DFT results

Cd$_3$Zn$_3$S$_2$Se$_4$ (space group P3m1, No. 156), +1.6% uniaxial strain along [1-100] | Stillinger-Weber (force field) | cell volume per atom 24.3 Å³ per atom
ZrNbGaC (space group P6$_3$mc, No. 186) | r2SCAN | cell volume per atom 15.6 Å³ per atom
MgNaAgSnS4 (space group I-4) | r2SCAN | cell volume per atom 24.9 Å³ per atom
In$_3$BP$_2$As$_2$ (space group Amm2, No. 38) | PBEsol | cell volume per atom 22.8 Å³ per atom
Cs$_2$PbZn$_2$Se$_4$ (space group C2/m, No. 12) | r2SCAN | cell volume per atom 31.0 Å³ per atom
Zr$_2$ZnIn (space group P4/mmm, No. 123) | PET-OMAD-S (machine-learned potential) | cell volume per atom 19.5 Å³ per atom
beta-lutetium disilicate, at 16 GPa | r2SCAN-L | cell volume per atom 11.4 Å³ per atom [experiment: Lu2Si2O7 (C2/m) at ambient pressure: volume 12.51 Å³/atom (293 K, diffraction)]
Mg$_2$NiPd (space group Fm-3m, No. 225) | MS2 | cell volume per atom 14.6 Å³ per atom